First-principles data

## Ni₃Ga, (111) film, thickness ≈ 8 Å
PBEsol results
remark: doubtful
magnetic moment: 0.19 μB per atom

## MgCdI₄ (C2/m), sheet, 4 ML
LDA results
E_vac − E_VBM: 6.53 eV

## lonsdaleite (C) (P63/mmc)
Tersoff (force field) results
atomic volume: 5.7 Å³ per atom
lab value: volume = 5.56 Å³/atom (diffraction)

## GaBN₂ (P3m1), tin-on-gallium substitution (site 1 of 3), 1/12 substitution
r²SCAN results
net spin magnetisation per cell: 1 μ_B
highest spin magnetic moment among all atomic sites: 0.222 μ_B

## SnGeSiN₄ (Imma), aluminum-on-germanium substitution, 1/4 substitution
PBE results
remark: doubtful: the moment doesn't fit the electron count, so bands are partly filled on this k-mesh
net spin magnetisation per cell: 0.783 μ_B
highest spin magnetic moment among all atomic sites: 0.067 μ_B

## SrMgC₂O₆ (Pmc2₁)
PBEsol results
remark: doubtful: it includes the strain energy of another functional's geometry
ΔH_f: -2.18 eV atom⁻¹

## Cd₈ZnHg₃S₂Se₁₀ (P1)
PBE results
ΔH_f: -0.53 eV atom⁻¹

## TaCu (R-3m), (11-20) surface, 8.3 Å film
PBEsol results
surface energy γ: 2.19 J m-2

## SnGe₇C₄ (Cm), gallium-on-carbon substitution (site 2 of 4), Ga doping level: 25%
PBE results
DOS within ~0.4 eV of E_F: 0.170 states/eV per atom

## CaPd₃O₄ (Pm3̄n), neutral calcium monovacancy, 32-atom supercell, referenced to the pure elements
r²SCAN results
E_form: 6.85 eV

## Ag₂CO₃ (P2₁/m), (001) facet, 15.0 Å thin film
LAK results
EA: 5.25 eV

## CdZn₄S₅ (Cm), neutral zinc monovacancy (site 1 of 4), 30-atom supercell, referenced to the pure elements
SevenNet-0+D3(BJ) (machine-learned potential) results
E_form: 3.72 eV

## HgZnTe2 (P3m1), (11-20) surface, 9.0 Å film
SevenNet-l3i5 (machine-learned potential) results
surface energy γ: 0.08 J m-2

## Co₃Cu (Pm3̄m), (111) facet, 6.1 Å thin film
PBE results
surface energy γ: 1.81 J m-2

## TaNbRu2 (P4/mmm), (110) surface, 6.4 Å film
PBEsol results
DOS within ~0.2 eV of E_F: 0.826 states/eV per atom

## CoPtAgAl (F4̄3m), (110) facet, 8.6 Å thin film
PBEsol results
spin polarization ratio near the Fermi energy: -60.87 %

## CdTe, (110) film, ca. 12 Å thick, outermost tellurium exchanged for selenium
HSE06@PBE results
EA: 4.26 eV

## MgZn₅S₆ (P31m)
PBEsol results
atomic volume: 19.8 Å³ per atom

## A-type Sc₂O₃, (0001) facet, 11.1 Å thin film
LDA results
remark: doubtful: it includes the strain energy of another functional's geometry
surface energy γ: 0.94 J m-2

## In₃PAsSb (P3m1), (112̄0) facet, 4.4 Å thin film
PBEsol results
E_vac − E_VBM: 5.09 eV

## HfTiZr₂O₈ (I4̄2m)
RPBE results
theoretical largest gap near E_F: 3.480 eV
theoretical HOMO-LUMO energy gap ΔE_HL: 3.480 eV

## Pt₄S₃Se₃Te₂ (Pm)
PBEsol results
DOS within ~0.4 eV of E_F: 0.243 states/eV per atom

## AuSb₂GaTe₅ (P3m1), neutral gallium monovacancy, 36-atom supercell, referenced to the pure elements
r2SCAN+rVV10 results
remark: doubtful: it includes the strain energy of another functional's geometry
E_form: 1.03 eV

## SnO, fluorine-on-oxygen substitution in a sheet, F doping level: 12.5%
PBEsol results
workfunction: 2.99 eV

## MgPtO₂ (R3̄m), (112̄0) facet, 4.5 Å thin film
PBE results
DOS within ~0.2 eV of E_F: 0.925 states/eV per atom

## InGa3Se4, Hg substituting for In in a sheet, 1 in 4
r2SCAN+rVV10 results
net spin magnetisation per cell: 1 μ_B
highest spin magnetic moment among all atomic sites: 0.076 μ_B

## Pb2ZrTiO6 (P4mm), Nb substituting for Zr, 1 in 4
PBE results
theoretical largest gap near E_F: 2.015 eV
theoretical HOMO-LUMO energy gap ΔE_HL: 0.000 eV

## HfWO₄ (P1̄)
PET-OMAD-S (machine-learned potential) results
remark: without LO-TO splitting
highest-frequency Γ mode without LO–TO splitting: 730 cm-1

## NaCu₃TiSe₄ (P4̄3m), potassium-on-sodium substitution, 1/4 substitution
PBE results
substitution energy E_sub: 0.32 eV

## 3C-SiC
PBE results
atomic volume: 10.5 Å³ per atom
lab value: volume = 10.35 Å³/atom (diffraction)

## Co (Fm-3m), (110) surface, 5.0 Å film
r²SCAN results
remark: doubtful: it includes the strain energy of another functional's geometry
surface energy γ: 2.72 J m-2
lab value: Co (Fm-3m): mean surface energy = 2.282 J/m² (high temperature, near melting point)

## ZrSn2S4Se2 (P3m1)
PBE+D3(BJ) results
theoretical largest gap near E_F: 0.507 eV
theoretical HOMO-LUMO energy gap ΔE_HL: 0.507 eV